Simulation summary

Sr2MnPt2O7 (P-421m) was studied in PBE+U, where its formation energy equals -1.67 eV per atom. ordered K₀.₅Li₀.₅TaO₃ (R3) (+2% strain applied along the [0001] axis) was studied in GGA-PBE, where its calculated band gap E_g equals 2.87 eV. Ge1 Pt2 (P6₃/mmc) was studied in GGA-PBE, where its DOS near E_F (about ±0.2 eV) equals 0.527 states/eV per atom. Within r²SCAN, Sr2ZrHfO6 (Amm2) (at 6 GPa) is found to have an electron effective mass m* of 0.52 m_0. ThCr2Si2-type BaCo₂As₂ (I4/mmm) (spin polarisation off) was studied in GGA-PBE, where its a-axis lattice constant equals 3.898 Å, its lattice parameter c equals 12.93 Å, its crystallographic density D_x equals 6.849 g/cm3 and its average nearest-neighbor distance equals 2.541 Å. Experiment gives BaCo2As2 (ThCr2Si2-type body-centred tetragonal, I4/mmm) a = 3.957, c = 12.67 Å (diffraction). Within GGA-PBE, ordered Mg₀.₅Cd₀.₅GeO₂ (P4mm) is found to have an electron effective mass m* of 0.79 m_0. Ag3Bi2PS6 (P-3m1) was studied in GGA-PBE, where its formation energy equals -0.08 eV per atom. ordered HgS₀.₅Se₀.₅ (P4̄m2) (-0.5% strain applied along the [001] axis) was studied in PET-MAD-S 1.6 (machine-learned potential), where its volume per atom equals 27.9 Å^3/atom. Sr2CaWO6 (Fm-3m) was studied in GGA-PBE (remark: doubtful: it includes the strain energy of another functional's geometry), where its formation energy equals -2.78 eV per atom. Within HSEsol, Bi1 Dy1 Pt1 (F4̄3m) is found to have a calculated band gap E_g of 0.00 eV. CoNiSi4 (P4/mmm) (-1.5% uniaxial strain along [001]) was studied in AM05, where its volume per atom equals 12.5 Å^3/atom. Hf3 O8 Sn1 (P3m1) (ε_biax = -1% in the (101̄0) plane) was studied in HSE06@PBE, where its calculated band gap E_g equals 5.56 eV. Within HSE06@PBE, Ge3 Pb1 Se4 (Cm) is found to have a calculated band gap E_g of 0.54 eV. Within GGA-PBEsol, Pb2HfTiO6 (R3m) is found to have an electron effective mass m* of 1.14 m_0. Bi1 Ca3 O7 Ta1 (I4mm) (under 1 GPa pressure) was studied in PBE+D3(BJ), where its volume strain ε_V equals -2.310 %. Within HSE06, Ge2VSbTe5 (P3m1) (-1.5% biaxial strain in the (0001) plane) (remark: doubtful: the run may have ended in a false, metastable or unconverged electronic or spin state) is found to have a magnetic moment per atom of 0.24 μ_B/atom. Re3Mn3In2C2 (P-4m2) (-3% biaxial strain in the (001) plane) was studied in GGA-PBEsol (remark: not the ground state), where its magnetic moment per atom equals 0.61 μ_B/atom. L12 Fe₃Al (Pm3̄m) (moments aligned ferromagnetically) was studied in AM05 (remark: doubtful: it includes the strain energy of another functional's geometry), where its formation energy equals -0.18 eV per atom. Experimentally, Fe3Al (Fm-3m) has a formation enthalpy of -78 kJ/mol (assessed experimental data). Al1 Ga2 N3 (P6₃mc) was studied in PW91, where its m_h* (harmonic average over directions) equals 0.588 m_0. TiV (I41/amd) was studied in GGA-PBEsol, where its DOS near E_F (about ±0.2 eV) equals 1.956 states/eV per atom. InGaO₃ II was studied in LDA, where its volume per atom equals 11.3 Å^3/atom. When InGaO3 (P63/mmc) is measured, the volume is 11.42 Å³/atom (diffraction). Within r²SCAN, Co3 Fe2 Pt3 (P4mm) is found to have a magnetic moment per atom of 1.56 μ_B/atom. Within r²SCAN, Cr2 Mo1 N3 (P6̄2c) (remark: doubtful: it includes the strain energy of another functional's geometry) is found to have a formation energy of -0.52 eV per atom. Within r²SCAN, Br1 F1 Mg1 (P6₃/mmc) (+1.2% strain applied along the [11̄00] axis) is found to have a calculated lowest direct bandgap of 4.646 eV.